Calculated properties

Crystal & Space group & System & Functional & Remark & Result & experimental value \\
\hline
LaIrSbO6(11-20) surface & #149 & 5.3 Å thick film & DFT (PBEsol) & - & γ_surf 1.20 J/m2 & - \\
pyrochlore-type La2Zr2O7 & - & - & r2SCAN meta-GGA & - & lattice parameter a 10.81 Å & a = 10.819 Å (powder XRD) \\
SrZn2Al6 & P4/mmm & neutral Sr-on-Al antisite (site 1 of 3), 36-atom cell, from the pure elements & HSE06 hybrid DFT & doubtful: it includes the strain energy of another functional's geometry & formation energy E_f 1.25 eV & - \\
Fe8Zn(100) surface & #139 & 8.4 Å thick film & DFT (PBEsol) & - & γ_surf 2.92 J/m2 & - \\
Zn2SSe & #8 & P-for-S substitution (site 1 of 3), site fraction 1/9 & SevenNet-l3i5 (machine-learned potential) & - & substitutional energy 1.63 eV & - \\
BiIn2GaS6(010) surface & #11 & 3.8 Å thick film & DFT (PBEsol) & - & E_vac − E_CBM 3.96 eV & - \\
X1-Lu2SiO5 & - & Na-for-Lu substitution (site 2 of 2), site fraction 1/8 & r²SCAN+D3(BJ) & - & computed largest eigenvalue gap in the neighborhood of the Fermi level 4.451 eV; computed HOMO-LUMO gap 0.442 eV & undoped Lu2SiO5 (C2/c): optical gap = 6.6 eV (8 K) \\
TaNbW2 & P4/mmm & - & DFT (PBEsol) & - & θD^el 296.2 K & - \\
BeZnTe2(010) surface & #8 & 6.2 Å thick film & HISS & - & E_vac − E_VBM 6.09 eV & - \\
Li2TlAlSe4 & #82 & neutral Li-site vacancy (site 1 of 2), periodic cell with 32 atoms & r2SCAN meta-GGA & - & cell spin magnetic moment 1 μ_B; maximum site-projected spin moment 0.131 μ_B & - \\
Ti3Ni2(110) surface & #123 & 8.4 Å thick film & HSE06 hybrid DFT & - & computed bandgap energy 0.00 eV & - \\
MnRhCoGa & #216 & - & HSE06 hybrid DFT & - & N(E) within ~0.2 eV of EF 0.394 states/eV per atom; spin polarisation in the vicinity of the Fermi level -44.59 %; maximum site-projected spin moment 3.873 μ_B & - \\